Computed values

[r²SCAN] (100)-oriented Hf6C3N2O surface (space group C2/m, monoclinic), d_slab = 6.8 Å: mean nearest-neighbour (NN) spacing = 2.219 Å, z_max − z_min of the slab's atomic positions = 4.679 Å, minimum distance between any two atoms = 2.179 Å
[SOGGA] Rh9La3B2Ge (space group P-3m1, trigonal), C(B) center, dopant: C, 25%: near-Fermi-level density of states (DOS, window half-width ≈ 0.4 eV) = 0.497 states/eV per atom
[r²SCAN] barium iridium trioxide (BaIrO3) (space group P63mc, hexagonal), (10-10) face, d_slab = 14.8 Å (remark: doubtful: the cells may differ in a second way, such as a distortion that only some of them made, so their differences needn't come from the stated change): specific surface energy = 0.51 J/m2
[GGA-PBEsol] Hf6CuTe2 (space group P-62m), (10-10) surface, 13.0 Å film: WF = 3.77 eV
[HSE] beryllium cadmium mercury telluride (Be2CdHgTe4) (space group I-4, tetragonal), neutral V(Te) center, 40-atom supercell, elemental reference states (remark: doubtful: it includes the strain energy of another functional's geometry): defect formation energy = 2.38 eV
[r²SCAN] molybdenum ruthenium nitride (Mo3RuN4) (space group P-6m2, hexagonal), Nb(Mo) center (site 1 of 4), dopant: Nb, 5.56% (remark: doubtful: the cells may differ in a second way, such as a distortion that only some of them made, so their differences needn't come from the stated change): near-Fermi-level density of states (DOS, window half-width ≈ 0.4 eV) = 0.521 states/eV per atom
[r²SCAN+SOC] Y4SiAs2Se (space group I-4m2, tetragonal), Sb(Se) center, 1 in every 8 substituted: near-Fermi-level density of states (DOS, window half-width ≈ 0.4 eV) = 0.212 states/eV per atom
[HSE] CuHg2AlSe4 (space group I-4): E_f = -0.56 eV/atom
[HSE] Mg3La2Zn3 intermetallic (space group R3m, rhombohedral), (11-20) face, d_slab = 5.0 Å: theoretical energy band gap = 0.00 eV
[PET-OMat-S (machine-learned potential)] Co2VSi2 (space group I4/mmm): volume per atom = 12.5 Å^3/atom
[PET-OMat-S (machine-learned potential)] Pd2CuIn (space group I4/mmm), (100) surface, 8.1 Å film: specific surface energy = 1.23 J/m2
[GGA-PBEsol] zircon-type lanthanum orthovanadate, Bi(V) center, 1 in every 6 substituted: theoretical largest energy gap near the Fermi level = 1.811 eV, theoretical energy gap between occupied and unoccupied states = 1.811 eV [lab value: undoped LaVO4 (monoclinic monazite, P21/c): band gap = 3.5 eV (powder)]
[HSE] cadmium zinc sulfide (CdZn2S3) (space group P31m, trigonal), (10-10) face, d_slab = 11.7 Å: theoretical energy band gap = 3.15 eV
[GGA-PBEsol] mercury(II) sulfide (HgS) (space group P42/mnm, tetragonal), neutral S(Hg) center, 32-site supercell, μ_Hg at the Hg-rich limit: defect formation energy = 2.41 eV
[rVV10] ZrBr2I2 (space group P-1, triclinic), neutral V(Br) center, 30-atom supercell, elemental reference states (remark: doubtful: it relaxed to a cell whose proportions differ from the given one's by over 8%): defect formation energy = 2.88 eV
[DFT-LDA] zirconium tantalum nickel germanide (Zr3Ta3NiGe2) (space group P-62m, hexagonal): near-Fermi-level density of states (DOS, window half-width ≈ 0.4 eV) = 0.643 states/eV per atom
[HSE] Sc2IrCoGa4 intermetallic (space group Amm2, orthorhombic), (010) face, d_slab = 8.1 Å (remark: doubtful: it includes the strain energy of another functional's geometry): specific surface energy = 1.73 J/m2
[r²SCAN] Ba6AlGa3Ge2Si2 (space group P1): volume per atom = 31.1 Å^3/atom
[DFT-LDA] indium gallium aluminum arsenide (InGa2AlAs4) (space group Pm, monoclinic), Si(Al) center, 1 in every 4 substituted: theoretical energy gap between occupied and unoccupied states = 0.000 eV
[r²SCAN+SOC] SrAuAg (space group Pnma), (110) surface, 7.9 Å film: WF = 3.30 eV
[HSE] Ca5Ge3O11 (space group P-1, triclinic), Si(Ge) center (site 3 of 3), 1 in every 6 substituted: theoretical largest energy gap near the Fermi level = 5.311 eV, theoretical energy gap between occupied and unoccupied states = 5.311 eV
[r²SCAN] Sr2Rh4BiSb3 (space group C222), Cd substituting for Sb (5-fold site), 1 in 9: near-Fermi-level density of states (DOS, window half-width ≈ 0.4 eV) = 0.606 states/eV per atom
[GGA-PBEsol] Sn2Ge2AsO7 (space group Cm, monoclinic), large pair separation: minimum As–As separation = 4.356 Å
[PET-OMat-S (machine-learned potential)] Pb3SnSSe3 (space group Cm) (remark: without LO-TO splitting): highest Γ-point phonon frequency = 172 1/cm
[HSE] SrYPb6 intermetallic (space group Fm-3m, cubic), neutral Sr(Pb) center, periodic cell with 32 atoms: near-Fermi-level density of states (DOS, window half-width ≈ 0.4 eV) = 0.399 states/eV per atom
[r²SCAN] Ru2Si (space group C2/m), (100) surface, 4.9 Å film: specific surface energy = 2.84 J/m2
[SevenNet-0 (machine-learned potential)] Mg3Y4Ru2 (space group P2/m): GH = 14.95 GPa, Young's modulus (Voigt–Reuss–Hill average) = 40.97 GPa, isotropic Poisson ratio (VRH) = 0.370, longitudinal wave velocity of the polycrystalline aggregate = 4.012 km s⁻¹, polycrystalline shear wave velocity = 1.820 km s⁻¹, Debye temperature from elastic constants = 206.8 K
[HSE] Ti5ZnGa2 (space group I4/mmm): near-Fermi-level density of states (DOS, window half-width ≈ 0.2 eV) = 0.593 states/eV per atom
[HSE] nickel metasilicate (NiSiO3) (space group C2/c, monoclinic): theoretical largest energy gap near the Fermi level = 4.744 eV, theoretical energy gap between occupied and unoccupied states = 4.744 eV, largest local magnetic moment (spin contribution) = 1.770 μ_B
[r²SCAN] Mg4RuRhIrAu (space group P2/m): near-Fermi-level density of states (DOS, window half-width ≈ 0.4 eV) = 0.649 states/eV per atom, mixing enthalpy with respect to R-3m Mg4Rh2IrAu and R-3m Mg4Ru2IrAu = 3.029 meV per atom
[r²SCAN] TaVGe (space group Pnma), (010) surface, 3.4 Å film: mean nearest-neighbour (NN) spacing = 2.414 Å, z_max − z_min of the slab's atomic positions = 2.307 Å, minimum distance between any two atoms = 2.151 Å
[r²SCAN] tantalum gallium carbide (Ta4GaC3) (space group P63/mmc, hexagonal), Si(Ga) center, dopant: Si, 25%: near-Fermi-level density of states (DOS, window half-width ≈ 0.4 eV) = 0.312 states/eV per atom